Calculated properties

formula & space group & case & method & remark & result & lab value \\
\hline
CO2 & Pa-3 & - & vdW-DF-cx & - & formation energy -1.39 eV/atom & - \\
LaP & Pm-3m & - & HSE12s & - & calculated band gap 0.00 eV & - \\
Pd9Ni2Se & P4/mmm & - & HSE06 & doubtful & net magnetic moment 0.47 μB/atom & - \\
tetragonal CoNi$_{3}$ & P4/nmm & - & PBEsol & - & lowest optical phonon at the zone centre (negative if imaginary) 91.70 cm⁻¹ & - \\
tetragonal Au$_{3}$Sn & I4/mmm & - & r2SCAN & doubtful: two programs disagree under PBEsol & refractive index at 193 nm 1.245 & - \\
rhombohedral CoNiGe$_{2}$Si$_{2}$ & R3m & ε$_{biax}$ = +3% in the (0001) plane, all other strains zero & r2SCAN & doubtful & energy relative to the unstrained cell 25.04 meV/atom & - \\
CuRhF6 & P-3 & - & PBEsol & doubtful & formation energy -1.41 eV/atom & - \\
MnRhCoGe & F-43m & - & PBEsol & - & elastic constant C12 185.8 GPa; elastic constant C44 109.9 GPa; largest spin moment on one atom 3.324 μB; magnetocrystalline anisotropy (positive for an easy axis) 0.000 meV/atom; magnetocrystalline anisotropy per volume (positive for an easy axis) 0.000 MJ/m³; orbital moment of the most magnetic element 0.022 μB & - \\
tetragonal Hf$_{4}$Fe$_{3}$Co & P4/mmm & - & PBEsol & - & transverse speed of sound in a polycrystal 2.325 km/s; elastic Debye temperature 315.2 K & - \\
tetragonal Co$_{3}$Pt & I4/mmm & -4.5% strain along the [001] axis, no transverse cell relaxation & PBEsol & - & energy relative to the unstrained cell 27.55 meV/atom; uniaxial stress, positive in tension -17.25 GPa & - \\
La2NiCu & P21/m & - & SevenNet-0 (machine-learned potential) & doubtful: it relaxed to a cell whose proportions differ from the given one's by over 8% & formation energy -0.26 eV/atom & - \\
rhombohedral MgO (magnesia) & R3m & - & PBEsol & - & volume 11.9 Å³/atom & MgO (Fm-3m): volume 9.35 Å³/atom (300 K, diffraction) \\
tetragonal Ag$_{2}$NiSnS$_{4}$ & I$\bar{4}$ & - & HSE06 & - & largest spin moment on one atom 1.408 μB & - \\
triclinic C$_{24}$H$_{15}$BiF$_{6}$O$_{8}$S$_{8}$ & P$\bar{1}$ & - & r2SCAN+D3(BJ) & doubtful & hole mass (harmonic mean over directions) 1.970 m_e & - \\
tetragonal Pt$_{8}$Al & I4/mmm & uniaxial strain ε = -3% along [001] & r2SCAN & - & density of states within about 0.2 eV of the Fermi level 0.869 states/eV per atom; energy relative to the unstrained cell 5.509 meV/atom; uniaxial stress, positive in tension -3.717 GPa & - \\
tetragonal YSc$_{4}$Ir$_{5}$ & P4/mmm & - & MACE-MPA-0 (machine-learned potential) & - & volume 17.5 Å³/atom & - \\